Q: What does PBE give for NbWO4 (space group P21/c) (at 4 GPa)?
A: The longest Nb bond length in the first coordination shell is 2.104 angstrom and the (V − V_0)/V_0 is -1.467 %.

Q: What does PBEsol give for orthorhombic GeO₄Sn (space group Cmmm)?
A: The lowest Γ-point phonon frequency excluding acoustic modes (imaginary reported as negative) is 111.7 1/cm.

Task: estimate the rev-vdW-DF2 result for L11 NiCu (space group R-3m) (-0.8% uniaxial strain along [1-100]) (remark: doubtful).
Answer: D(E) averaged from about 0.2 eV below to about 0.2 eV above E_F 0.782 states/eV per atom

Task: estimate the PBEsol result for thortveitite-type Ge₂In₂O₇ (+0.5% [001] uniaxial strain).
Answer: unit-cell parameter a 6.646 angstrom, lattice constant b 8.850 angstrom, c 4.985 angstrom, ρ 5.641 g/cm3, average nearest-neighbor distance 1.824 angstrom and shortest bond length from In to its first coordination sphere 2.123 angstrom
Measurements on Ge2In2O7 (C2/m) find a = 6.647, b = 8.773, c = 4.918 Å (300 K, X-ray diffraction, on the paper's own axes).

Q: What does LDA give for hexagonal ReS₂Se₂Ta (space group P6̄m2)?
A: The atomic volume is 18.7 Å^3/atom.

Task: estimate the PET-OMat-S (machine-learned potential) result for rhombohedral FeLuO₄Zn (space group R3m).
Answer: atomic volume 12.5 Å^3/atom

Task: estimate the r2SCAN0 result for monoclinic Bi₃Ge₄SbTe₁₀ (space group Pm) (remark: doubtful).
Answer: theoretical energy band gap 1.40 eV

Task: estimate the rigid-ion Morse (force field) result for cubic MgO (space group Fm3̄m) (at 1.5 GPa).
Answer: atomic volume 9.4 Å^3/atom
Measurements on MgO (Fm-3m) at ambient pressure find a volume of 9.34 Å³/atom (296 K, diffraction).

Q: What does PBE0@PBE give for rhombohedral AsSe₃Tl₃ (space group R3m) (+2.25% shear deformation between [11̄00] and [112̄0])?
A: The theoretical direct gap E_g,dir is 1.607 eV.
As measured, unstrained AsSe3Tl3 (R3m) has a band gap of 1.3 eV.

Q: What does LDA give for hexagonal BP (space group P6₃/mmc) (-0.5% [11̄00] uniaxial strain)?
A: The E(ε) − E(0) is 0.513 meV/atom and the uniaxial stress (+ tensile, − compressive) is -1.980 GPa.

Task: estimate the PBE+SOC result for trigonal AgCuI₂ (space group P3m1).
Answer: formation energy -0.27 eV/atom

Q: What does LDA give for trigonal CdHgSSe (space group P3m1) (+1.5% [112̄0] uniaxial strain) (remark: doubtful: so small a gap may close between the k-points)?
A: The theoretical energy band gap is 0.02 eV.

Task: estimate the PBEsol result for orthorhombic Si₂TiZr (space group Pmc2₁) (+1.2% biaxial strain parallel to (001)).
Answer: longest Si bond length in the first coordination shell 2.855 angstrom and strain along the (001) plane normal -0.990 %

Task: estimate the PBE result for cadmium thiogallate (CdGa₂S₄).
Answer: atomic volume 23.6 Å^3/atom
When it is measured, the volume is 22.37 Å³/atom (diffraction).

Q: What does r2SCAN give for orthorhombic NiSi₄Ti (space group Amm2) (at 7.5 GPa) (remark: doubtful: the average over energy may be far from the value at the Fermi level itself, and can even change the other way)?
A: The D(E) averaged from about 0.2 eV below to about 0.2 eV above E_F is 0.511 states/eV per atom.

Q: What does LDA give for HfTi3Si8 (space group Amm2) (-3% biaxial strain in the (100) plane, other dimensions held)?
A: The D(E) averaged from about 0.4 eV below to about 0.4 eV above E_F is 0.253 states/eV per atom.

Q: What does r2SCAN give for tetragonal CdSe₂Zn (space group P4̄m2) ((001) biaxial strain, ε_∥ = +3%, ε_⊥ = 0)?
A: The hole effective mass m_h* harmonically averaged over directions is 0.250 m0, the E(ε) − E(0) is 15.45 meV/atom and the average in-plane normal stress (+ tensile, − compressive) is 3.239 GPa.

Q: What does SevenNet-l3i5 (machine-learned potential) give for trigonal Ge₃SSeTe (space group P3m1) (remark: doubtful: it relaxed to a cell whose proportions differ from the given one's by over 8%)?
A: The atomic volume is 24.8 Å^3/atom.

Task: estimate the PET-MAD-S 1.6+D3(BJ) (machine-learned potential) result for monoclinic InN₄Sc₃ (space group C2/c).
Answer: formation energy -1.73 eV/atom

Q: What does PBE give for rhombohedral Al₂CS (space group R3m) (remark: without LO-TO splitting)?
A: The highest optical phonon frequency at Γ is 718 1/cm.

Q: What does PBEsol give for trigonal S₃SeTiW (space group P3m1)?
A: The D(E) averaged from about 0.2 eV below to about 0.2 eV above E_F is 0.278 states/eV per atom.

Task: estimate the GFN1-xTB (tight binding) result for cubic CoNiSi₄ (space group Fd3̄m).
Answer: total energy with respect to the R3̄m-ordered phase 0.038 meV/atom

Task: estimate the PBEsol result for W3MoSe12 (space group P4).
Answer: formation energy -0.08 eV/atom

Task: estimate the PBEsol result for tetragonal Ba₆N₂PSb (space group P4/mmm).
Answer: atomic volume 31.8 Å^3/atom

Q: What does MACE-MPA-0 (machine-learned potential) give for orthorhombic Al₂O₅Si (space group Cmcm)?
A: The energy difference ΔE with respect to the Pnma phase is 97.35 meV/atom.

Q: What does LDA give for trigonal Ga₂InO₆Y (space group P3̄m1) (-3% biaxial strain parallel to (0001))?
A: The hole effective mass m_h* harmonically averaged over directions is 1.897 m0.

Q: What does PBEsol give for trigonal AsGa₂N (space group P3m1) (-2.4% biaxial strain parallel to (0001))?
A: The strain along the (0001) plane normal is 1.270 %.

Q: What does GLLB-SC give for rhombohedral AlGaIn₂O₆ (space group R3)?
A: The theoretical direct gap E_g,dir is 3.997 eV.

Q: What does PBE+D3(BJ) give for monoclinic BrI₃S₄Sb₄ (space group Pm) (+0.5% [001] uniaxial strain)?
A: The unit-cell parameter a is 8.378 angstrom, the lattice constant b is 4.021 angstrom, the c is 10.07 angstrom, the ρ is 5.268 g/cm3, the average nearest-neighbor distance is 2.698 angstrom and the shortest bond length from S to its first coordination sphere is 2.505 angstrom.

Task: estimate the MACE-MPA-0+D3(BJ) (machine-learned potential) result for trigonal In₈S₃Se₅ (space group P3m1) (remark: without LO-TO splitting).
Answer: highest optical phonon frequency at Γ 272 1/cm

Q: What does PET-OMAD-S (machine-learned potential) give for Ga3As2Sb (space group P3m1)?
A: The single-crystal elastic constant C44 is 30.79 GPa, the ν (Hill average) is 0.249, the calculated Vickers hardness (empirical relation) is 5.147 GPa, the aggregate compressional wave velocity V_P is 4.340 km s⁻¹, the polycrystalline shear wave velocity is 2.510 km s⁻¹ and the Debye temperature Θ_D from the average sound velocity is 285.2 K.

Task: estimate the LAK result for rhombohedral Sb₁₀Te₃ (space group R3̄m).
Answer: D(E) averaged from about 0.4 eV below to about 0.4 eV above E_F 0.179 states/eV per atom